Calculated properties

Formula & Symmetry & Case & Method & Remark & max. atomic spin moment ms [μB] & measured \\
\hline
europium thiosilicate & P21/m & - & PBEsol+U & - & 6.741 & - \\
Ba3NiO4 & R-3c & - & r2SCAN+rVV10 & - & 1.369 & - \\
plutonium oxychloride & P4/nmm & - & HISS & - & 4.369 & - \\
Bi12As4SbS23 & Cm & - & PBEsol+D3 & doubtful & 0.104 & - \\
Na2Fe2OSe2 & I4/mmm & (100) face, d_slab = 4.0 Å & HSE & - & 3.465 & - \\
Tl2ReCl2Br4 & C2/m & (110) face, d_slab = 5.7 Å & r²SCAN & not the ground state & 2.043 & - \\
CaMnOS & Cmc21 & (100) face, d_slab = 7.5 Å & HISS & not the ground state & 4.252 & - \\
β′-lithium nickel phosphate & - & - & LDA+U & - & 1.734 & LiNiPO4 (olivine, Pnma): ordered moment 2.2 μB (for Ni) \\